Calculated properties

Cs2HgO2 in I4/mmm by PBE0@PBE -> computed band gap 4.29 eV
WMoGe2Si2 in Amm2, +1% biaxial strain in the (001) plane by PBEsol -> computed band gap 0.00 eV
ZnSnAl4O8 in C2/m, under biaxial strain of -0.75% in the (001) plane by PBEsol -> computed band gap 0.30 eV
In3GaSbP3 in R3m by HSE06 -> computed band gap 0.86 eV
Li4TaBiNb2O12 in R3, +1.5% uniaxial deformation along [0001] by PBE0@PBE -> computed band gap 4.21 eV
PdSeS in Pca2_1, +1.6% biaxial (001) strain at constant perpendicular cell length by LDA -> computed band gap 0.00 eV; vs lab value: unstrained PdSeS (alloy, Pbca): band gap 0.65 eV
YIn4N5 in I4/m by RPBE -> computed band gap 0.56 eV
K3CuO2 in Pn-3m, at p = 4 GPa by PBEsol -> computed band gap 0.00 eV
InAl5As6 in P3m1, strained +2.4% in shear between [1-100] and [11-20] by HSE06@PBE -> computed band gap 1.46 eV
oP10-FeB4, -2.4% biaxial (100) strain at constant perpendicular cell length by LDA -> computed band gap 0.00 eV; vs lab value: unstrained FeB4 (Pnnm): band gap 0 eV (a metal, no gap)
Cr2PBr2I in Pmm2, strained +3% in shear between [100] and [001] by rev-vdW-DF2 -> computed band gap 0.00 eV
Sn3SiO8 in Immm, +2.25% biaxial strain in the (001) plane, other dimensions held by PBE -> computed band gap 0.26 eV
ordered ZnS0.4Se0.6 in I-4m2 by r2SCAN -> computed band gap 1.97 eV; vs lab value: ZnS0.4Se0.6 (alloy, F-43m): band gap 2.83 eV (film, optical transmittance)
SnWSe5 in I4mm by LAK -> computed band gap 0.00 eV
Ti2VS2Se4 in P3m1, +1.5% uniaxial deformation along [1-100] by PBE+D3(BJ) -> computed band gap 0.00 eV
La4YLuO9 in Cm by rSCAN -> computed band gap 4.33 eV